Simulation summary

HSEsol+SOC run on Ga4Sn2TeS (I-4) finished: m_e* = 0.05 m_e
HSE run on Mg4Zn2S4TeSe (Cm, No. 8), shear strain of +1.5% between the [001] and [010] directions finished: calculated VBM–CBM gap = 3.5 eV
r²SCAN run on Ba3Au2Hg2As4 (P-3m1) (remark: without LO-TO splitting) finished: highest phonon wavenumber at q = 0 (without LO–TO splitting) = 146 cm⁻¹
r²SCAN run on Hg2SnSiAs4 (I-4, No. 82), +2% (001) biaxial strain finished: V/N = 27 Å³ per atom
GGA-PBEsol run on HfNbCN (R3m, No. 160) finished: ρλ figure of merit for basal-plane transport = 7.783 10⁻¹⁶ Ω m², out-of-plane (c-axis) ρλ product = 13.46 10⁻¹⁶ Ω m²
r2SCAN+rVV10 run on cubic perovskite SrFeO3 (Pm-3m, No. 221), uniaxial strain ∥ [001]: +4.5%, transverse dimensions constant finished: magnetic moment per atom = 0.8 μ_B/atom; vs observed: unstrained SrFeO3 (Pm-3m): saturation moment per atom 0.7 μB (in a saturating field, 4 K, pulsed-field magnetization along [111])
GGA-PBEsol run on 10H-SiC (P3m1), -1% uniaxial strain along [0001] finished: calculated VBM–CBM gap = 1.9 eV; vs observed: unstrained SiC (2H, P63mc): band gap 3.33 eV
HISS run on Na2Ga2S3Se (C2, No. 5) finished: K_0 = 39 GPa